1. SnSrLi2S4 [I-42m], gap: HSE06, wavelength: 589, thickness: 500: HSE06, changed by as much as spin-orbit coupling changes PBE's calculated energy gap including spin-orbit interaction 3.65 eV [observed: optical gap = 3.1 eV (at an unstated temperature, from the absorption edge)]
2. PtLiCsSe3 [P21/m], gap: HSE06, wavelength: 589, thickness: 500: HSE06, changed by as much as spin-orbit coupling changes PBE's calculated energy gap including spin-orbit interaction 1.25 eV
3. platinum disulfide (PtS2) [P21/c], gap: HSE06, wavelength: 1550, thickness: 500: HSE06, changed by as much as spin-orbit coupling changes PBE's calculated energy gap including spin-orbit interaction 2.39 eV [observed: PtS2 (P-3m1): band gap = 0.95 eV]